DFT results

Ba24 O36 Sc1 Sr11 (space group Pmm2) was studied in r2SCAN0, where its net magnetization equals 0.00 μB/atom.
Measurements on MgNb2O6 (Pbcn) find an optical gap of 4.2 eV (single crystal, 15 K, optical absorption edge). magnesium niobate (space group Pbcn) was studied in HSE, where its theoretical min. direct gap equals 5.20 eV and its theoretical band gap with SOC equals 5.20 eV.
Within r2SCAN+U, a neutral O vacancy defect (VO) in calcium titanium oxide (space group R-3) (μ_O at the O-rich limit) is found to have an energy of formation of 6.33 eV.
Within GGA-PBEsol, an alpha-gallia(0001) slab is found to have an E_surf of 1.11 J/m^2.
Within r2SCAN+U+rVV10, CrTi2O5 (space group P-1) is found to have a G of 93 GPa and a Young's modulus (Y) of 243 GPa.
a Ni1 Sb2 Zr6(11-21) slab (space group P-62m) (spin-restricted) was studied in r²SCAN, where its E_surf equals 1.65 J/m^2.
Cr1 Te4 Zr1 (space group P2/m) was studied in r2SCAN+rVV10 (remark: the magnetic order is undecided), where its net magnetization equals 0.44 μB/atom.
Experimentally, MgSc2S4 (Fd-3m) has a volume of 21.43 Å³/atom (diffraction). Within r2SCAN+rVV10, magnesium scandium sulfide thiospinel is found to have a volume per atom of 21.4 Å^3/atom.
Experimentally, Ag1 Se1 Tl1 (Pnma) has a density of 8.93 g/cm³ (TiNiSi type, X-ray diffraction). Ag1 Se1 Tl1 (space group Pnma) was studied in HSE, where its theoretical min. direct gap equals 1.22 eV, its theoretical band gap with SOC equals 1.06 eV, its ρ_calc equals 8.64 g/cm^3 and its energy relative to the most stable decomposition products equals 9 meV per atom.
The (110) surface of Ta4MoFe (space group P4/mmm) was studied in r²SCAN, where its H adsorption energy (r2SCAN) equals -0.97 eV, its N adsorption energy (r2SCAN) equals -3.24 eV and its difference in adsorption energies (H minus N) at the r²SCAN level equals 2.27 eV.
Within r²SCAN, Fe1 Ni8 (space group C2/m) is found to have a bulk modulus of 216 GPa.
Ni5 Ta1 (space group Cmmm) was studied in r2SCAN+rVV10, where its ρ_calc equals 11.54 g/cm^3, its energy relative to the most stable decomposition products equals 28 meV per atom, its cohesive energy per atom equals 5.68 eV atom⁻¹ and its N(E_F) equals 0.72 per eV per atom.
a Hg1 Te3 Zn2(22-1) slab (space group Cc) was studied in r2SCAN+rVV10, where its E_surf equals 0.46 J/m^2.
The (101) surface of SrIr4In2Ge4 (space group I-42m) was studied in r²SCAN, where its work function equals 3.69 eV.
In experiments on Ba2 In1 Te5 Y1 (Cmc21), the band gap is 1.36 eV (powder, diffuse reflectance). Within HSE, Ba2 In1 Te5 Y1 (space group Cmc2_1) is found to have a theoretical min. direct gap of 1.45 eV and a theoretical band gap with SOC of 1.18 eV.
The (21-30) surface of Ti2Cr3Si (space group P63/mmc) (no spin) was studied in r²SCAN, where its E_surf equals 2.82 J/m^2.
Within r2SCAN+rVV10, digallium tritelluride (space group Imm2) is found to have a bulk modulus of 30 GPa.
Within r²SCAN, BiGa7Nb8O32 (space group Cm) is found to have a r2SCAN high-frequency relative permittivity of 4.38.
BaBAsO5 (space group P3121) was studied in r²SCAN, where its formation energy per atom equals -2.40 eV atom⁻¹.
Within r2SCAN+rVV10, Ga1 S3 Tm1 (space group Ama2) is found to have a formation energy per atom of -1.58 eV atom⁻¹.
disilver trioxide (space group Fdd2) was studied in r2SCAN, harmonic, where its r2SCAN-calculated lowest optical vibrational frequency at Γ (minus sign for imaginary modes) equals 108 1/cm, its maximum Γ-point phonon frequency ω_max (r²SCAN, no non-analytic term correction) equals 578 1/cm, its DFT (r2SCAN) frequency of the lowest-lying period-doubling lattice mode (imaginary taken as negative) equals 66 1/cm, its r²SCAN minimum phonon frequency (negative if imaginary, otherwise set to 0) equals 0 1/cm, its highest r2SCAN phonon frequency equals 614 1/cm and its average phonon frequency (r2SCAN) equals 339 1/cm.
In2Ga4O9 (space group P-3c1) was studied in r²SCAN, where its theoretical E_g equals 2.65 eV.
CsAgTe3 (space group C2/c) was studied in r²SCAN, where its volume per atom equals 39.5 Å^3/atom.
Within HSE, La4 N4 O1 Sr1 (space group I4/m) is found to have a theoretical E_g of 1.38 eV.